Computed values

HSE06 predicts that L10 manganese aluminum (remark: doubtful) has a heat of formation of -0.13 eV/atom. Measurements on MnAl (phase not stated) find a formation enthalpy of -43.4 kJ/mol, or -0.225 eV/atom.
LDA gives C<sub>14</sub>H<sub>12</sub>N<sub>2</sub>S<sub>4</sub> [P-1] (at 2 GPa) a harmonic average of the effective mass of holes over crystal directions of 2.981 mₑ.
LDA predicts that Hg<sub>5</sub>MgSeTe<sub>5</sub> [P3m1] has a heat of formation of -0.25 eV/atom.
PBEsol gives NbCuO<sub>3</sub> [P2<sub>1</sub>/c] (+2% (001) biaxial strain) a volume of 11.1 Å³/atom. Experimentally, unstrained NbCuO3 (C2/m) has a volume of 13.54 Å³/atom (diffraction).